First-principles data

| crystal | symmetry | functional | remark | result | experiment |
|---|---|---|---|---|---|
| Pb2Bi2Te5 | P-3m1, trigonal | r²SCAN+rVV10 | - | magnetization M 0.00 μB per atom | - |
| ZnCN2 | I-42d, tetragonal | DFT-r2SCAN | - | volume per atom 13.1 Å³ per atom | volume 13.16 Å³/atom (293 K, diffraction) |
| double perovskite Ba2MgWO6 | - | DFT-r2SCAN | - | a-axis lattice thermal conductivity at room temperature (r2SCAN, phonon BTE) 7.58 W/(m K); BTE-calculated b-direction phonon thermal conductivity κph at room temperature in r2SCAN 7.58 W/(m K); κL,c(300 K) from DFT (r2SCAN) + phonon BTE 7.58 W/(m K); MFP below which phonons contribute 50% of κ_lat at room temperature (r²SCAN, BTE) 38.9 nm; directionally averaged lattice thermal conductivity κl at room temperature for a monoisotopic composition (Peierls–Boltzmann equation, r2SCAN) 7.65 W/(m K); four-phonon scattering rate of heat-carrying phonons normalized to their total rate at room temperature (Boltzmann equation, r2SCAN functional) 6.0 % | - |
| SrCdSnSe4 | Ama2 | an optimally tuned hybrid (PBE-based) | - | tuned short-range Hartree–Fock exchange fraction 33.1 %; spread Ω of the Wannier function used in the optimal tuning 2.47 Å² | - |
| DyNi6Si4 | P-6m2, hexagonal | DFT-r2SCAN | - | shear modulus G 81 GPa; tensile modulus 212 GPa | - |
| Ag2Au3Ga | C2/c, monoclinic | DFT-r2SCAN | - | formation energy from the elements -0.10 eV/atom | - |
| InGaAsP | R3m, rhombohedral | phonons at Γ and the response to a field (r²SCAN+rVV10) | - | relative permittivity εr (static, AMSET input) 14.0; effective energy of the polar optical phonons 36 meV | - |
| LiAlTe2 | I-42d | r²SCANh | without LO-TO splitting | highest Γ-point phonon frequency 341 1/cm | - |
| LuHfN2 | R-3m | Eliashberg theory (on r²SCAN's linear response, with PBEsol's spin-orbit correction) | - | electron–phonon coupling constant times mean square phonon energy (r2SCAN, including any spin–orbit correction) 882 meV²; electron-phonon-coupling-weighted log-average phonon energy 32.1 meV | - |
| (100) Pd5Cd3 surface | I4/mmm, tetragonal | r²SCAN+rVV10 | - | WF 4.58 eV | - |
| CaBPO5 | P3121 | DFT-r2SCAN | - | D_calc 3.16 g/cc; energy above the lowest-energy combination of other phases -7 meV per atom; cohesive energy Ec 6.10 eV/atom | density 3.106 g/cm³ (hexagonal) |
| TaNbW2S8 | Pmm2, orthorhombic | DFT-HSE06 | - | max. atomic moment 0.16 Bohr magnetons; saturation magnetisation μ_0M_s 0.00 T | - |
| Ba3Y4O9 | R32, rhombohedral | an optimally tuned hybrid (PBE-based, with a spin-orbit correction) | - | calculated Eg^dir − Eg (optimally tuned hybrid) 0.00 eV | - |
| SrAuO2 | C2/m, monoclinic | QSGW with the vertex | - | vertex-corrected QSGW band gap 3.83 eV; minimum direct band gap from QSGW with vertex corrections 3.97 eV | - |
| (112) Zr2Zn surface | I4/mmm, tetragonal | r²SCAN+rVV10 | - | WF 3.90 eV | - |
| (001) RhSnS surface | P21/c, monoclinic | r²SCAN+rVV10 | - | WF 4.82 eV | - |